Calculated properties

* Nb2Mo5 intermetallic [R-3m]: PET-OMat-S (machine-learned potential) shear modulus (VRH average) 89.92 GPa, E_VRH 238.5 GPa, ν_VRH 0.326, longitudinal wave velocity of the polycrystalline aggregate 6.026 km/s, transverse elastic wave velocity in the polycrystal 3.060 km/s, elastic Debye temperature θD 401.5 K
* BeHg5S3Se3 [P3m1]: PET-OMat-S (machine-learned potential) shear modulus (VRH average) 13.99 GPa, E_VRH 38.22 GPa, elastic stiffness coefficient c11 59.39 GPa, elastic stiffness coefficient c12 38.42 GPa, elastic stiffness coefficient c13 36.28 GPa, elastic stiffness coefficient c33 96.99 GPa
* copper germanide (Cu8Ge) [I4/mmm]: PET-OMat-S (machine-learned potential) shear modulus (VRH average) 40.40 GPa, E_VRH 109.6 GPa, elastic stiffness coefficient c11 199.7 GPa, elastic stiffness coefficient c12 67.28 GPa, elastic stiffness coefficient c13 113.7 GPa, elastic stiffness coefficient c33 152.4 GPa
* NaInHfF6 [P312]: PET-OMat-S (machine-learned potential) shear modulus (VRH average) 7.38 GPa, E_VRH 19.77 GPa, elastic stiffness coefficient c11 38.87 GPa, elastic stiffness coefficient c12 23.07 GPa, elastic stiffness coefficient c13 14.03 GPa, elastic stiffness coefficient c33 20.25 GPa
* lithium rhodium oxide (Li4RhO4) [I4/m]: SevenNet-l3i5 (machine-learned potential) shear modulus (VRH average) 22.67 GPa, E_VRH 59.85 GPa, elastic stiffness coefficient c11 72.52 GPa, elastic stiffness coefficient c12 33.77 GPa, elastic stiffness coefficient c13 52.68 GPa, elastic stiffness coefficient c33 97.30 GPa
* ScCo2Ga4 [R-3m]: MACE-MPA-0 (machine-learned potential) shear modulus (VRH average) 49.76 GPa, E_VRH 129.2 GPa, elastic stiffness coefficient c11 189.0 GPa, elastic stiffness coefficient c12 84.93 GPa, elastic stiffness coefficient c13 58.23 GPa, elastic stiffness coefficient c33 182.6 GPa
* Ta2CrCu intermetallic [P4/mmm]: PET-OMat-S (machine-learned potential) shear modulus (VRH average) 64.46 GPa, E_VRH 174.5 GPa, elastic stiffness coefficient c11 292.6 GPa, elastic stiffness coefficient c12 153.3 GPa, elastic stiffness coefficient c13 157.2 GPa, elastic stiffness coefficient c33 265.3 GPa
* NbIr2Al5 intermetallic [I4/mmm], in the unit cell of NbNi2Al5: MACE-MPA-0 (machine-learned potential) shear modulus (VRH average) 116.4 GPa, E_VRH 301.3 GPa, elastic stiffness coefficient c11 368.4 GPa, elastic stiffness coefficient c12 190.3 GPa, elastic stiffness coefficient c13 184.5 GPa, elastic stiffness coefficient c33 344.5 GPa
* AuCd5Ga4 [R-3m]: PET-MAD-S 1.6 (machine-learned potential) shear modulus (VRH average) 8.28 GPa, E_VRH 23.74 GPa, elastic stiffness coefficient c11 77.27 GPa, elastic stiffness coefficient c12 57.44 GPa, elastic stiffness coefficient c13 53.31 GPa, elastic stiffness coefficient c33 60.65 GPa
* Cu7Cd [Fm-3m]: PET-OMAD-S (machine-learned potential) shear modulus (VRH average) 47.79 GPa, E_VRH 128.5 GPa, elastic stiffness coefficient c11 169.8 GPa, elastic stiffness coefficient c12 121.4 GPa, elastic stiffness coefficient c44 75.23 GPa, ν_VRH 0.344
* Ti2Co4GaAl intermetallic [I-4m2]: PET-OMat-S (machine-learned potential) shear modulus (VRH average) 75.49 GPa, E_VRH 196.7 GPa, Γ-point frequency of the computational cell's topmost phonon branch 348.1 1/cm, energy per atom referenced to the P4/mmm-ordered phase with 100% unlike pairs 91.22 meV atom⁻¹, ν_VRH 0.303, longitudinal wave velocity of the polycrystalline aggregate 6.123 km/s
* AgInTe2 [Amm2]: MACE-MPA-0 (machine-learned potential) shear modulus (VRH average) 7.72 GPa, E_VRH 21.49 GPa, Γ-point frequency of the computational cell's topmost phonon branch 169.5 1/cm, total-energy difference E − E(ordered I-42d) 57.60 meV atom⁻¹, ν_VRH 0.392, longitudinal wave velocity of the polycrystalline aggregate 2.780 km/s; vs observed: AgInTe2 (I-42d): longitudinal speed of sound 3.12 km/s (at room temperature, by ultrasonic pulse-echo, on a polycrystal)
* La3RuSn [Pm-3m]: PET-OMat-S (machine-learned potential) shear modulus (VRH average) 19.62 GPa, E_VRH 51.98 GPa, elastic stiffness coefficient c11 76.49 GPa, elastic stiffness coefficient c12 35.87 GPa, elastic stiffness coefficient c44 19.18 GPa, ν_VRH 0.325
* Ag2TiCl6 [R-3], on the lattice of Ag2ZrCl6: r2SCAN+D3(BJ) shear modulus (VRH average) 5.93 GPa, E_VRH 15.65 GPa, elastic stiffness coefficient c11 20.82 GPa, elastic stiffness coefficient c12 11.79 GPa, elastic stiffness coefficient c13 8.34 GPa
* LaVS4 [I41/a]: SevenNet-0 (machine-learned potential) shear modulus (VRH average) 13.96 GPa, E_VRH 38.12 GPa, elastic stiffness coefficient c11 71.69 GPa, elastic stiffness coefficient c12 41.29 GPa, elastic stiffness coefficient c13 35.85 GPa, elastic stiffness coefficient c33 58.83 GPa
* ZrPtNi3Pd intermetallic [Cm], Cm atomic arrangement with 42% mixed pairs: PET-OMat-S (machine-learned potential) shear modulus (VRH average) 79.69 GPa, E_VRH 209.6 GPa, Γ-point frequency of the computational cell's topmost phonon branch 365.0 1/cm, total-energy difference E − E(ordered R3m) -4.611 meV atom⁻¹, ν_VRH 0.315, longitudinal wave velocity of the polycrystalline aggregate 5.106 km/s